Calculated properties

According to r²SCAN+rVV10, CuAu-I In₀.₅Al₀.₅As has a G-modulus of 35 GPa and a Young's modulus E of 91 GPa.
At the r2SCAN meta-GGA level, Sn₆NiY₂ in Cmmm, No. 65 shows a heat of formation of -0.49 eV/atom.
At the r2SCAN meta-GGA level, IrLiO₂ in R-3m, No. 166 shows a heat of formation of -1.19 eV/atom.
According to r²SCAN+rVV10, Mo7Tc2Pb in P4/nmm has a volume of 16.5 Å³/atom.
At the DFT (PBEsol) level, the La₃CTe(103) surface in Pnma, No. 62 shows a workfunction of 2.83 eV.
At the r²SCAN+U+rVV10 level, Cu₂CaO₃ in Pmmn, No. 59 shows a theoretical density of 5.09 g/cc.
According to r²SCAN+rVV10, ordered SnSe₀.₅S₀.₅ in R3m, No. 160 has a G-modulus of 21 GPa and a Young's modulus E of 53 GPa.
At the r2SCAN meta-GGA level, the AuMo₂Ti(001) surface in P4/nmm, No. 129 shows a r2SCAN molecular adsorption energy of H₂O of -0.31 eV.
According to DD-r²SCANH with spin-orbit coupling, Cu₂BaTe₂ in Pnma, No. 62 has a DD-r²SCANH E_g(min. direct) − E_g(fundamental) of 0.00 eV.
According to r2SCAN meta-GGA, the (11-20) surface of TiVMoN3 in P-62c has a γ_surf of 3.10 J/m².
At the HSEsol level, Cd₈CuAg₁₅Ge₈OSe₃₁ in P1, No. 1 shows a calculated E_gap of 0.81 eV.
According to r2SCAN meta-GGA, the SnTiRh₂(331) surface in Fm-3m, No. 225 has a workfunction of 3.92 eV.
At the DD-r²SCANH with spin-orbit coupling level, LiAc2AgO4 in P4/mmm shows a DD-r²SCANH E_g(min. direct) − E_g(fundamental) of 1.32 eV.
At the r2SCAN meta-GGA level, the Zr₁₆Pb₁₅TeO₄₈(001) surface in Cm, No. 8 (remark: perhaps lowered by a distortion) shows a γ_surf of 0.86 J/m².
According to r²SCAN+rVV10, RbDyS2 in R-3m has a volume of 26.8 Å³/atom. As measured, it has a volume of 27.22 Å³/atom (293 K, diffraction).
At the HSE06 hybrid DFT level, Cu3AsS4 in I-42m shows a calculated E_gap of 1.19 eV. Experimentally, it has a band gap of 1.2 eV.
At the r2SCAN meta-GGA level, the Hf₆Y₅La₂N₁₅(111) surface in C2/m, No. 12 shows a γ_surf of 1.78 J/m².
According to r2SCAN meta-GGA, tetragonal scheelite bismuth orthovanadate has a volume of 12.7 Å³/atom. Measurements on BiVO4 (Pbcn) find a volume of 13.51 Å³/atom (diffraction).
According to r²SCAN+rVV10, In₂ZrSiTe in P4/nmm, No. 129 has a heat of formation of -0.52 eV/atom.
According to r²SCAN+U, NiHf11O24 in P-1 has a volume of 11.4 Å³/atom.
According to r2SCAN meta-GGA, ZnRh₂Te in Fm-3m, No. 225 has a heat of formation of -0.13 eV/atom.
At the r2SCAN meta-GGA level, the Al₂MnO₅(011) surface in Cmcm, No. 63 shows a γ_surf of 1.26 J/m².
According to r2SCAN meta-GGA, RhLa₂Ba in R3m, No. 160 has a volume of 40.1 Å³/atom.
At the r2SCAN meta-GGA level, GaOHF₂ in Pnma, No. 62 shows a theoretical density of 4.27 g/cc, an E_compound − E_competing phases of 12 meV atom⁻¹ and a cohesive energy of 4.18 eV/atom.
According to r2SCAN meta-GGA, the (101) surface of MgRhSi in Pnma has a r2SCAN molecular adsorption energy of H₂ of -0.07 eV.
According to r2SCAN meta-GGA, Zn3BeO4 in Pmn21 has a compression modulus of 166 GPa.
According to r²SCAN+rVV10, GaCuK₂As₂ in Ibam, No. 72 has a volume of 25.7 Å³/atom.
At the HSE06+D3 level, bismuth pentafluoride in Cmc2₁, No. 36 shows a calculated E_gap of 3.09 eV.
At the r²SCAN+rVV10 level, the (0001) surface of Cs2La2Te3 in R-3m shows a workfunction of 2.46 eV.
According to r²SCAN+rVV10, a neutral vacancy on the tin sublattice in Sn₇PbSr₈K₈HCl₃₈F in P1, No. 1 has a ΔM_tot per vacancy of 0.00 Bohr magnetons.
At the r2SCAN meta-GGA level, the Ti₁₅RhPb₈O₃₉F(110) surface in Cm, No. 8 shows a γ_surf of 0.59 J/m².
At the r2SCAN meta-GGA level, the Gd₃CaN₄(100) surface in Pm-3m, No. 221 shows a γ_surf of 0.94 J/m².